{"compound": "HfNbCN", "space_group": "I4₁md", "method": "PET-OMat-S (machine-learned potential)", "mean atomic volume [A^3/atom]": 11.7}
{"compound": "KO₃Br", "space_group": "R3m", "system": "under biaxial strain of +3.6% in the (0001) plane", "method": "SevenNet-0 (machine-learned potential)", "mean atomic volume [A^3/atom]": 19.1, "lab value": "unstrained KO3Br (R3m): volume = 16.95 Å³/atom (diffraction)"}
{"compound": "L12 ScAl₃", "space_group": "Pm-3m", "method": "PBEsol", "mean atomic volume [A^3/atom]": 16.8}
{"compound": "WC-type NbN", "space_group": "P-6m2", "method": "CHGNet 0.3.0 (machine-learned potential)", "mean atomic volume [A^3/atom]": 11.1, "lab value": "volume = 10.44 Å³/atom (diffraction)"}